DFT results

HISS gives MgNi₂Ga (P4/mmm, no. 123) (remark: doubtful: it relaxed to a cell whose proportions differ from the given one's by over 8%; without LO-TO splitting) a top optical phonon of 339 cm-1. DFT (PBEsol) predicts that Ti₂Pt₂AlSb (I4̄2d, no. 122) (remark: without LO-TO splitting) has a top optical phonon of 336 cm-1. r2SCAN meta-GGA gives Ca3N2 (P-3m1) (+1.2% biaxial strain in the (10-10) plane) (remark: without LO-TO splitting) a top optical phonon of 421 cm-1. SevenNet-0 (machine-learned potential) gives BaHfSb₂ (R3̄m, no. 166) (remark: without LO-TO splitting) a top optical phonon of 126 cm-1. r2SCAN meta-GGA gives Ba2ReH7 (Cm) (remark: without LO-TO splitting) a top optical phonon of 2009 cm-1. Experimentally, BaSi2 (orthorhombic, Pnma) has a highest zone-centre phonon of 486 cm⁻¹ (film, Raman microscopy). DFT (PBEsol) gives BaSi2 (P4332) (+2.4% biaxial strain in the (001) plane, other dimensions held) (remark: without LO-TO splitting) a top optical phonon of 341 cm-1. PET-OMat-S (machine-learned potential) predicts that MgTlAsCl₆ (P312, no. 149) (keeping the MgTlSbCl₆ lattice) (remark: without LO-TO splitting) has a top optical phonon of 272 cm-1. DFT (PBEsol) gives Hg₅S₂Se₃ (R3m, no. 160) (keeping the Cd₅S₂Se₃ lattice) (remark: without LO-TO splitting) a top optical phonon of 277 cm-1. r2SCAN meta-GGA gives Mg₃ZnS₂Se₂ (R3m, no. 160) (remark: without LO-TO splitting) a top optical phonon of 387 cm-1. r2SCAN meta-GGA predicts that LiGePSe (R3m, no. 160) (remark: without LO-TO splitting) has a top optical phonon of 431 cm-1. vdW-DF2 predicts that RbInSe (Cmcm, no. 63) (remark: without LO-TO splitting) has a top optical phonon of 157 cm-1. MACE-MPA-0 (machine-learned potential) gives ScZr2 (I4/mmm) (remark: without LO-TO splitting) a top optical phonon of 120 cm-1. MACE-MPA-0 (machine-learned potential) predicts that PtAg3 (Pm-3m) (remark: without LO-TO splitting) has a top optical phonon of 161 cm-1. DFT (PBEsol) gives Ag₂Au (I4/mmm, no. 139) (remark: without LO-TO splitting) a top optical phonon of 162 cm-1. rVV10 gives Ge₂Sb₂S₂Te₃ (R3m, no. 160) (remark: without LO-TO splitting) a top optical phonon of 223 cm-1. DFT (PBEsol) gives Mg2Hg2Se3Te (R3m) (+1% biaxial strain in the (11-20) plane) (remark: without LO-TO splitting) a top optical phonon of 298 cm-1.